{"formula": "TaSiC2", "sg": "P3m1", "case": "+0.5% equibiaxial strain in (0001)", "xc": "r2SCAN+SOC", "remark": "doubtful", "N(E) within ~0.4 eV of EF [states/eV per atom]": 0.171}
{"formula": "Mg2AsI", "sg": "R3m", "case": "at 2 GPa", "xc": "DFT-PBEsol", "volume per atom [Å³/atom]": 29.1}
{"formula": "beta-quartz germanium dioxide", "case": "P = 4 GPa", "observed": "GeO2 (P42/mnm) at ambient pressure: volume = 9.26 Å³/atom (diffraction)", "xc": "DFT-PBEsol", "volume per atom [Å³/atom]": 15.7}
{"formula": "MoSeTe", "sg": "P63mc", "case": "-1.6% biaxial strain in the (0001) plane", "xc": "DFT (LDA)", "strain energy Es [meV/atom]": 7.280, "mean biaxial stress (tension positive) [GPa]": -3.349}
{"formula": "CoAuTl3", "sg": "P3m1", "xc": "MACE-MPA-0 (machine-learned potential)", "remark": "without LO-TO splitting", "highest Γ-point phonon frequency [1/cm]": 118}
{"formula": "WMoO6", "sg": "P4cc", "case": "-2.4% biaxial strain in the (001) plane", "xc": "DFT-PBEsol", "volume per atom [Å³/atom]": 13.0}
{"formula": "CaPdH3", "sg": "Pm-3m", "case": "on the lattice of CaNiH3", "xc": "DFT-PBE", "theoretical energy gap [eV]": 0.00}
{"formula": "Ti3Al3C5", "sg": "P6_3/mmc", "case": "+2% equibiaxial strain in (0001)", "xc": "DFT-r2SCAN", "lattice constant a [Å]": 3.277, "unit-cell edge length c [Å]": 25.95, "density ρ [g/cc]": 3.917, "mean distance to the closest neighbouring atom [Å]": 2.079, "minimum distance from Al to its nearest neighbors [Å]": 1.892, "longest Al–X distance (X = first-shell neighbor) [Å]": 2.019}
{"formula": "Ba2OI2", "sg": "Cmmm", "xc": "MACE-MPA-0+D3(BJ) (machine-learned potential)", "E_form [eV/atom]": -2.30}
{"formula": "BST50", "sg": "Fm-3m", "case": "uniaxially strained by -3% along [111]", "xc": "DFT-PBEsol", "average electron effective mass [mₑ]": 0.53}
{"formula": "Ta4NbC5", "sg": "R-3m", "case": "-0.5% equibiaxial strain in (0001)", "xc": "DFT-PBE", "N(E) within ~0.2 eV of EF [states/eV per atom]": 0.351, "strain energy Es [meV/atom]": 1.086, "mean biaxial stress (tension positive) [GPa]": -3.060}
{"formula": "Sn2Si3Ge5", "sg": "Imm2", "case": "uniaxially strained by +1.5% along [010]", "xc": "GLLB-SC", "theoretical min. direct gap [eV]": 0.538}
{"formula": "PbTaO3", "sg": "Pm-3m", "xc": "MACE-MPA-0 (machine-learned potential)", "bulk modulus B0 [GPa]": 181}
{"formula": "zinc telluride", "sg": "P6_422", "case": "+2.25% equibiaxial strain in (0001)", "observed": "unstrained ZnTe (F-43m): volume = 28.22 Å³/atom (diffraction)", "xc": "DFT-PBEsol", "volume per atom [Å³/atom]": 25.8}
{"formula": "Zn2HgS2Se", "sg": "P3m1", "xc": "DFT-PBEsol", "remark": "without LO-TO splitting", "highest Γ-point phonon frequency [1/cm]": 313}
{"formula": "zirconium titanate", "sg": "Cmmm", "case": "+1.5% [001] uniaxial strain, lateral dimensions fixed", "xc": "DFT-PBE", "strain energy Es [meV/atom]": 3.276, "σ_uniaxial (tensile > 0) [GPa]": 6.265}